First-principles data

ordered Hf<sub>0.5</sub>Ti<sub>0.5</sub>Si<sub>2</sub> (Amm2), -0.75% uniaxial strain along [100]; PBEsol; cell volume per atom 15.0 A^3/atom
HfZrTi<sub>2</sub>O<sub>8</sub> (C222); r2SCAN; computed smallest direct gap 2.623 eV
ordered ZnS<sub>0.4</sub>Se<sub>0.6</sub> (I-4m2); optB86b-vdW; enthalpy of formation -0.76 eV per atom
MgHfFe2Pt2 (Imm2), +2% biaxial strain in the (001) plane, other dimensions held; PBE; mean nearest-neighbour (NN) spacing 2.659 Å; shortest bond length from Pt to its first coordination sphere 2.586 Å; longest Pt bond length in the first coordination shell 3.119 Å
CoNiSn8 (C222); SevenNet-l3i5 (machine-learned potential); K<sub>0</sub> 59 GPa
WMo3N4 (Fmm2); PET-MAD-S 1.6 (machine-learned potential) (remark: without LO-TO splitting); ω<sub>max</sub>(Γ) 552 1/cm
SiO2 (I41/amd); HSE06+D3(BJ); computed smallest direct gap 8.957 eV [experiment: SiO2 (P42/mnm): optical gap = 8.75 eV (single crystal, 290 K, optical absorption threshold)]
C14 ScFe<sub>2</sub>, spins ferromagnetic; LDA (remark: doubtful: it includes the strain energy of another functional's geometry); enthalpy of formation -0.33 eV per atom
Ag<sub>2</sub>GaAlS<sub>4</sub> (Ama2); optB88-vdW (remark: doubtful: it includes the strain energy of another functional's geometry); total-energy difference E − E(ordered I-4) 94.08 meV/atom
GeSn2 (P-3m1); PBE; cell volume per atom 32.3 A^3/atom
PbSn4S5 (I4/mmm), on the lattice of PbSn4Se5; PBEsol; mean nearest-neighbour (NN) spacing 2.795 Å; mean bond length between the S site and its 6 nearest neighbours 2.989 Å
CoRuNiSi<sub>6</sub> (P3m1); revTPSS; electronic density of states near the Fermi level (within about 0.2 eV) 0.342 states/eV per atom